Calculated properties

formula	symmetry	case	method	remark	result	measured
Zn<sub>2</sub>STe	R3m	-1.6% biaxial strain in the (0001) plane	DFT (PBEsol)	-	unit-cell parameter a 3.982 Å; c 20.06 Å; density 5.253 g/cm3; average distance from each atom to its closest neighbor 2.387 Å; distance from zinc to the closest atom in its first coordination shell 2.304 Å; longest Zn–X distance (X = first-shell neighbor) 2.621 Å	-
alpha-PbO2-type titanium dioxide	-	-1.5% uniaxial strain along [001]	DFT (PBEsol)	-	lowest optical phonon frequency at Γ (imaginary shown as negative) 148.4 cm^-1	-
Al2CO	Ima2	-	r2SCAN meta-GGA	doubtful: it includes the strain energy of another functional's geometry	E − E(R3m ordering) -74.25 meV per atom	-
Sr<sub>2</sub>RuFeO<sub>6</sub>	P4/mmm	-	DFT (PBEsol)	-	atomic volume 11.5 Å^3/atom	-
chalcopyrite cadmium tin arsenide	I-42d	-	PET-OMat-S (machine-learned potential)	-	modulus of rigidity (Hill average) 19.11 GPa; Hill Young's modulus E<sub>H</sub> 49.82 GPa; elastic modulus C<sub>11</sub> 57.19 GPa; elastic modulus C<sub>12</sub> 33.75 GPa; elastic modulus C<sub>13</sub> 35.17 GPa; elastic modulus C<sub>33</sub> 58.39 GPa	Young's modulus 75 GPa
RbCs<sub>3</sub>BrICl<sub>2</sub>	P4/mmm	-	PET-OMat-S (machine-learned potential)	-	formation energy per atom -1.91 eV/atom	-
GaVC2	Cm, no. 8	+4.5% biaxial strain in the (001) plane, other dimensions held	r2SCAN meta-GGA	-	computed band-gap energy 0.44 eV	-
lanthanum pentaphosphide (LaP<sub>5</sub>)	P2<sub>1</sub>/m	+1.5% biaxial strain in the (001) plane	DFT (PBEsol)	doubtful: this method may have relaxed the cell to another structure than the given one	unit-cell parameter a 4.699 Å; lattice parameter b 9.752 Å; c 5.602 Å; density 4.021 g/cm3; average distance from each atom to its closest neighbor 2.314 Å; distance from lanthanum to the closest atom in its first coordination shell 2.878 Å	LaP5 (P21/m): a = 4.885, b = 9.673, c = 5.577 Å (diffraction, on the paper's own axes)
GdCuInO<sub>4</sub>	I4mm	at 6 GPa	LAK	-	largest local magnetic moment (spin contribution) 6.696 Bohr magnetons	-
Nb<sub>4</sub>CrN<sub>5</sub>	C2/m	-	DFT (PBE)	-	net spin moment 0.23 μB per atom	-
GeSi<sub>3</sub>	P2<sub>1</sub>/m	at 4.5 GPa	PET-OMat-S (machine-learned potential)	without LO-TO splitting	highest-frequency Γ mode without LO–TO splitting 517 cm^-1	Si0.75Ge0.25 (diamond-type random alloy, Fd-3m): highest zone-centre phonon 502 cm⁻¹ (film, 300 K, Raman scattering)
TiMoN	I-4m2	-1% uniaxial strain along [001]	DFT (PBEsol)	-	average DOS within approximately ±0.2 eV of the Fermi level 0.537 states/eV per atom; strain energy E<sub>s</sub> 0.889 meV per atom; uniaxial stress σ (positive in tension) -2.287 GPa	-